Computed values

## tetragonal S2Si
PET-OMAD-S (machine-learned potential) results
κl,avg (300 K): 8.958 W m-1 K-1
lattice thermal conductivity perpendicular to the c axis at room temperature: 8.124 W m-1 K-1
c-axis component of the lattice thermal conductivity tensor at room temperature: 10.63 W m-1 K-1
directionally averaged lattice thermal conductivity at room temperature without isotope scattering: 9.074 W m-1 K-1

## rhombohedral Bi2Te3 (R-3m), at 1.5 GPa
PET-OMAD-S+D3(BJ) (machine-learned potential) results
κl,avg (300 K): 3.723 W m-1 K-1
lattice thermal conductivity perpendicular to the c axis at room temperature: 3.474 W m-1 K-1
c-axis component of the lattice thermal conductivity tensor at room temperature: 4.222 W m-1 K-1
directionally averaged lattice thermal conductivity at room temperature without isotope scattering: 3.760 W m-1 K-1
measured: Bi2Te3 (R-3m) at ambient pressure: thermal conductivity 3 W/(m K), thermal conductivity 1.1 W/(m K) (in the basal plane, 295 K, less the electrons' part); Bi2Te3 (rhombohedral, R-3m) at ambient pressure: thermal conductivity 0.7 W/(m K) (along c, approximate value)

## Al3GaSb4 (R3m)
PET-MAD-S 1.6 (machine-learned potential) results
κl,avg (300 K): 33.50 W m-1 K-1
lattice thermal conductivity perpendicular to the c axis at room temperature: 36.50 W m-1 K-1
c-axis component of the lattice thermal conductivity tensor at room temperature: 27.50 W m-1 K-1
directionally averaged lattice thermal conductivity at room temperature without isotope scattering: 34.08 W m-1 K-1

## Bi2O2Se (I4/mmm)
r²SCAN results
remark: doubtful: two programs disagree under PBEsol
κl,avg (300 K): 1.804 W m-1 K-1
lattice thermal conductivity perpendicular to the c axis at room temperature: 2.198 W m-1 K-1
c-axis component of the lattice thermal conductivity tensor at room temperature: 1.017 W m-1 K-1
directionally averaged lattice thermal conductivity at room temperature without isotope scattering: 1.810 W m-1 K-1
measured: thermal conductivity 1 W/(m K) (polycrystal, 295 K, measured total), thermal conductivity 1.74 W/(m K) (single crystal, in the basal plane, 300 K, frequency-domain thermoreflectance), thermal conductivity 0.92 W/(m K) (single crystal, along c, 300 K, frequency-domain thermoreflectance)

## wurtzite OZn, (10-10) in-plane biaxial strain of -1.5%
PET-MAD-S 1.6 (machine-learned potential) results
κl,avg (300 K): 51.98 W m-1 K-1
lattice thermal conductivity perpendicular to the c axis at room temperature: 48.44 W m-1 K-1
c-axis component of the lattice thermal conductivity tensor at room temperature: 59.08 W m-1 K-1
directionally averaged lattice thermal conductivity at room temperature without isotope scattering: 58.56 W m-1 K-1
measured: unstrained OZn (P63mc): thermal conductivity 54 W/(m K) (single crystal, along c, 300 K); unstrained OZn (wurtzite, P63mc): thermal conductivity 60 W/(m K) (300 K), thermal conductivity 60 W/(m K) (in the basal plane)

## Cd3HgS4 (R3m)
PET-MAD-S 1.6 (machine-learned potential) results
κl,avg (300 K): 1.709 W m-1 K-1
lattice thermal conductivity perpendicular to the c axis at room temperature: 2.147 W m-1 K-1
c-axis component of the lattice thermal conductivity tensor at room temperature: 0.833 W m-1 K-1
directionally averaged lattice thermal conductivity at room temperature without isotope scattering: 1.741 W m-1 K-1

## CdHg3S4 (P-43m)
r²SCAN results
κl,avg (300 K): 0.739 W m-1 K-1
directionally averaged lattice thermal conductivity at room temperature without isotope scattering: 0.742 W m-1 K-1

## CdI2-type HfSe2, +3.6% shear deformation between [1-100] and [11-20]
PET-MAD-S 1.6+D3(BJ) (machine-learned potential) results
κl,avg (300 K): 6.046 W m-1 K-1
lattice thermal conductivity perpendicular to the c axis at room temperature: 8.242 W m-1 K-1
c-axis component of the lattice thermal conductivity tensor at room temperature: 1.653 W m-1 K-1
directionally averaged lattice thermal conductivity at room temperature without isotope scattering: 6.096 W m-1 K-1

## As2B3N (Cmc21)
PET-OMAD-S (machine-learned potential) results
κl,avg (300 K): 118.4 W m-1 K-1
directionally averaged lattice thermal conductivity at room temperature without isotope scattering: 120.0 W m-1 K-1

## GeO4Si (Cmmm), under 4 GPa pressure
PET-OMAD-S (machine-learned potential) results
κl,avg (300 K): 55.99 W m-1 K-1
directionally averaged lattice thermal conductivity at room temperature without isotope scattering: 59.02 W m-1 K-1

## AlBN2 (P-4m2), (001) in-plane biaxial strain of +1%
PET-OMAD-S (machine-learned potential) results
κl,avg (300 K): 104.8 W m-1 K-1
lattice thermal conductivity perpendicular to the c axis at room temperature: 121.5 W m-1 K-1
c-axis component of the lattice thermal conductivity tensor at room temperature: 71.38 W m-1 K-1
directionally averaged lattice thermal conductivity at room temperature without isotope scattering: 107.5 W m-1 K-1

## Mg3Zn2O5 (R-3m), at 2 GPa
r²SCAN results
κl,avg (300 K): 12.05 W m-1 K-1
lattice thermal conductivity perpendicular to the c axis at room temperature: 14.11 W m-1 K-1
c-axis component of the lattice thermal conductivity tensor at room temperature: 7.947 W m-1 K-1
directionally averaged lattice thermal conductivity at room temperature without isotope scattering: 12.46 W m-1 K-1